First-principles data

DFT-r2SCAN predicts that CoRh [P63/mmc] has a highest magnetic moment on any atom of 2.20 Bohr magnetons, a magnetization of 1.28 T, an absolute spin polarisation at the Fermi level of 50 % and a magnetic energy difference ΔE = E_other − E_FM (lowest-energy other order) of 36.4 meV per magnetic atom. r2SCAN+U predicts that Fe3MoO6 [Ia-3, #206] (remark: the magnetic order is undecided) has a highest magnetic moment on any atom of 3.40 Bohr magnetons, a magnetization of 0.00 T and a magnetic energy difference ΔE = E_other − E_FM (lowest-energy other order) of -8.7 meV per magnetic atom. DFT-r2SCAN predicts that FeGa2Sn [P4/nmm, #129] (remark: the magnetic order is undecided) has a highest magnetic moment on any atom of 2.70 Bohr magnetons, a magnetization of 0.39 T, an absolute spin polarisation at the Fermi level of 0.00 % and a magnetic energy difference ΔE = E_other − E_FM (lowest-energy other order) of 1 meV per magnetic atom. DFT-r2SCAN gives NaFeAs [P4/nmm, #129] a highest magnetic moment on any atom of 2.96 Bohr magnetons, a magnetization of 0.00 T and a magnetic energy difference ΔE = E_other − E_FM (lowest-energy other order) of -271.9 meV per magnetic atom. As measured, it has an ordered moment of 0.17 μB (for Fe). r2SCAN+rVV10 gives NiGaSbS4 [P3m1, #156] (remark: the magnetic order is undecided) a highest magnetic moment on any atom of 1.38 Bohr magnetons, a magnetization of 0.00 T and a magnetic energy difference ΔE = E_other − E_FM (lowest-energy other order) of -1 meV per magnetic atom. r2SCAN+U predicts that V2O3 [C2/c] has a highest magnetic moment on any atom of 1.46 Bohr magnetons, a magnetization of 0.00 T and a magnetic energy difference ΔE = E_other − E_FM (lowest-energy other order) of -21.6 meV per magnetic atom. In experiments on it, the ordered moment is 1.2 μB (monoclinic, for V, antiferromagnetic phase). DFT-r2SCAN predicts that FeCuC [P-1] has a highest magnetic moment on any atom of 2.82 Bohr magnetons, a magnetization of 0.93 T, an absolute spin polarisation at the Fermi level of 47 % and a magnetic energy difference ΔE = E_other − E_FM (lowest-energy other order) of 37 meV per magnetic atom. DFT-r2SCAN gives TiNbVAl [F-43m, #216] a highest magnetic moment on any atom of 2.10 Bohr magnetons, a magnetization of 0.18 T and an absolute spin polarisation at the Fermi level of 99 %. DFT-r2SCAN predicts that Zr6FeAl2 [P-62m, #189] has a highest magnetic moment on any atom of 1.47 Bohr magnetons, a magnetization of 0.00 T, an absolute spin polarisation at the Fermi level of 0.00 % and a magnetic energy difference ΔE = E_other − E_FM (lowest-energy other order) of -17 meV per magnetic atom. DFT-r2SCAN predicts that Ti8Si [P-3m1, #164] has a highest magnetic moment on any atom of 0.55 Bohr magnetons, a magnetization of 0.00 T and an absolute spin polarisation at the Fermi level of 0.00 %. r2SCAN+U predicts that CaFeRuO4 [Pmmn, #59] has a highest magnetic moment on any atom of 3.86 Bohr magnetons, a magnetization of 0.00 T and a magnetic energy difference ΔE = E_other − E_FM (lowest-energy other order) of -1 meV per magnetic atom. DFT-r2SCAN predicts that MnZrO3 [R3c, #161] has a highest magnetic moment on any atom of 4.09 Bohr magnetons, a magnetization of 0.00 T and a magnetic energy difference ΔE = E_other − E_FM (lowest-energy other order) of -48 meV per magnetic atom.